Simulation summary

crystal  space group  measured  method  volume per atom [Å³/atom]
Ag2CrCl6  P-1, No. 2  -  r2SCAN+rVV10  22.7
MgZn2O3  Imm2  -  r2SCAN  11.8
Li3BN2  P4_2/mnm, No. 136  volume 9.45 Å³/atom (diffraction)  r2SCAN  9.3
As2TeSe2  R-3m, No. 166  -  r2SCAN+rVV10  24.7
YMg12  I4/mmm, No. 139  -  r2SCAN  23.6
SmAgIn2  P4/mmm, No. 123  -  r2SCAN  23.9
Sc5Ir2Ga5  Immm  -  r2SCAN  18.0
MgAs2O6  P-31m, No. 162  -  HSE06  9.9
Bi4Ti3O12  Aea2, No. 41  Bi4Ti3O12 (Fmmm): volume 12.97 Å³/atom (diffraction)  r2SCAN  12.9
Cs2BiHgI6  Fm-3m, No. 225  -  r2SCAN+rVV10  45.6
TlPaO3  Pm-3m, No. 221  -  PBEsol  16.5
Sr2InTaO6  I4/m, No. 87  volume 13.68 Å³/atom (diffraction)  HSE06  13.4